Task: estimate the HLE17 result for Ba2TlVO6 [I4/m, No. 87] (cell parameters taken from Ba2TlNbO6).
Answer: calculated band gap 0.9 eV

Task: estimate the HSE06 hybrid DFT result for Li2MgZnAs2 [P-4m2] (1 + 1 superlattice).
Answer: calculated band gap 1.8 eV

Task: estimate the MS1 result for Cd2SeTe [I-42d] (at 2 GPa).
Answer: calculated band gap 1.0 eV

Task: estimate the vdW-DF3-opt1 result for LiAg2NbSeS3 [Cm].
Answer: calculated band gap 1.3 eV

Q: What does SCAN+rVV10 give for Li2YLuS4 [I-4m2, No. 119]?
A: The calculated band gap is 2.3 eV.

Q: What does HSEsol give for NdPdGa6 [P4/mmm, No. 123]?
A: The calculated band gap is 0.0 eV.

Task: estimate the HSE06 hybrid DFT result for ZrSi2O6 [P-31m, No. 162] (cell parameters taken from ZrGe2O6).
Answer: calculated band gap 4.9 eV

Q: What does HSE06 hybrid DFT give for Rb3K3Hg3Te2Se [Imm2, No. 44]?
A: The calculated band gap is 2.5 eV.

Task: estimate the LDA+SOC result for LiYTe2 [P4/mmm].
Answer: calculated band gap 0.0 eV

Task: estimate the HISS result for In3Ga2As2Bi3 [R3m] (on the lattice of In3Ga2As2Sb3).
Answer: calculated band gap 0.0 eV

Task: estimate the evGW0@PBEsol result for NaK3TiS4 [P-43m, No. 215].
Answer: calculated band gap 3.8 eV

Q: What does evGW@r²SCAN give for K2ZrBr5I [I4mm]?
A: The calculated band gap is 5.7 eV.

Task: estimate the DFT-LDA result for RbErTe2 [R-3m, No. 166] (cell parameters taken from KErTe2).
Answer: calculated band gap 0.0 eV

Q: What does HSE06 hybrid DFT give for Ag2Ni2AsP [P4mm, No. 99]?
A: The calculated band gap is 0.0 eV.

Task: estimate the HISS result for LaTiNO2 [I212121, No. 24].
Answer: calculated band gap 2.8 eV

Task: estimate the HSE06 hybrid DFT result for MgCu2GeTe3Se [Cm, No. 8] (cell parameters taken from MgCu2SiTe3Se).
Answer: calculated band gap 1.0 eV

Q: What does RS-DDH give for HfSe2BrCl [P1, No. 1]?
A: The calculated band gap is 2.7 eV.

Q: What does DD-r²SCANH give for HfSi2GeO8 [Cmm2, No. 35] (at 1.5 GPa)?
A: The calculated band gap is 6.0 eV.

Task: estimate the HISS result for Ga5PAs4 [I-4m2, No. 119].
Answer: calculated band gap 2.1 eV
When Ga5PAs4 (alloy, F-43m) is measured, the band gap is 1.62 eV (300 K).

Q: What does DFT (PBEsol) give for Ba2RhVO6 [Fm-3m, No. 225]?
A: The calculated band gap is 0.3 eV.

Q: What does HSE06+D3 give for BeZn3At8 [C2]?
A: The calculated band gap is 3.3 eV.

Task: estimate the r2SCAN meta-GGA result for CoNi2Ag [R-3m, No. 166].
Answer: calculated band gap 0.0 eV

Q: What does HSE12s give for Zr2N [I41/amd, No. 141]?
A: The calculated band gap is 0.0 eV.

Q: What does DFT-LDA give for La3NOS2 [C2/m, No. 12] (+1.5% [100]/[010] shear strain)?
A: The calculated band gap is 1.9 eV.

Task: estimate the PBEsol+D3 result for CdZn3SeTe3 [Amm2, No. 38] (+1% biaxial strain parallel to (010)).
Answer: calculated band gap 0.7 eV

Q: What does MS2 give for CuAu-ordered GaAlN2?
A: The calculated band gap is 3.1 eV.

Q: What does DFT-LDA give for Co2Sn3 [P-3m1, No. 164]?
A: The calculated band gap is 0.0 eV.

Task: estimate the HISS result for Ta2GaB [Cm, No. 8].
Answer: calculated band gap 0.0 eV

Task: estimate the DFT (PBEsol) result for Ta5Pd2 [I4/mmm] (+2.4% biaxial strain in the (001) plane).
Answer: calculated band gap 0.0 eV

Task: estimate the WC result for TaCo2Al [Fm-3m, No. 225] (-1.5% [110] uniaxial strain).
Answer: calculated band gap 0.0 eV

Task: estimate the HISS result for Cu3SbTe2S2 [Cmm2, No. 35].
Answer: calculated band gap 0.0 eV

Q: What does HSE06 hybrid DFT give for InAl4P3As2 [Imm2, No. 44] (-1.2% biaxial strain parallel to (001))?
A: The calculated band gap is 2.1 eV.